Calculated properties

DD-RSH-CAM predicts that BiLi$_2$NaBr$_6$ [R3] has a calculated band gap of 5.30 eV. HISS predicts that HfZrTiS6 [P3m1, trigonal] (+1.5% uniaxial strain along [11-20]) (remark: doubtful: the cells may differ in a second way, such as a distortion that only some of them made, so their differences needn't come from the stated change) has a calculated band gap of 1.56 eV. HSE06 gives Ti$_2$MoSiC$_4$ [P3m1] a calculated band gap of 0.00 eV. PBEsol predicts that Ag$_5$Sr [F$\bar{4}$3m] (at p = 1 GPa) has a calculated band gap of 0.00 eV. HSE06 predicts that Ba2MgCu [R3m] has a calculated band gap of 0.00 eV. HSE06 predicts that GaInPSb [P3m1] ((0001) biaxial strain, ε$_∥$ = -3%, ε$_⊥$ = 0) has a calculated band gap of 0.00 eV. r²SCAN predicts that GeSiC3 [R-3m] has a calculated band gap of 0.25 eV. HSEsol+SOC predicts that Bi$_2$Ba$_2$O$_5$ [Ima2] has a calculated band gap of 0.79 eV. HSE06 gives SnSi$_5$ [I$\bar{4}$m2] (+1.2% [110] uniaxial strain) a calculated band gap of 0.85 eV. HISS gives ZrNiCuAl [P63mc] a calculated band gap of 0.00 eV. OFR2 gives TiTa$_2$GeSi$_5$ [C2] a calculated band gap of 0.00 eV. B3LYP gives SnMgO$_2$ [I4mm] (-0.5% (100) biaxial strain) a calculated band gap of 3.40 eV. rSCAN predicts that CrB-type VB has a calculated band gap of 0.00 eV. As measured, it has a band gap of 0 eV (metallic, no gap). DD-RSH-CAM predicts that Y$_2$O$_2$Se [P$\bar{3}$m1] has a calculated band gap of 3.76 eV. N12-SX predicts that SnRh$_3$CaGe [P$\bar{6}$m2] has a calculated band gap of 0.00 eV. r²SCAN+D4 gives β-TeO$_3$ (at p = 8 GPa) a calculated band gap of 2.29 eV. When TeO3 (R-3c) at ambient pressure is measured, the band gap is 3.1 eV (reanalysis of a published diffuse reflectance spectrum).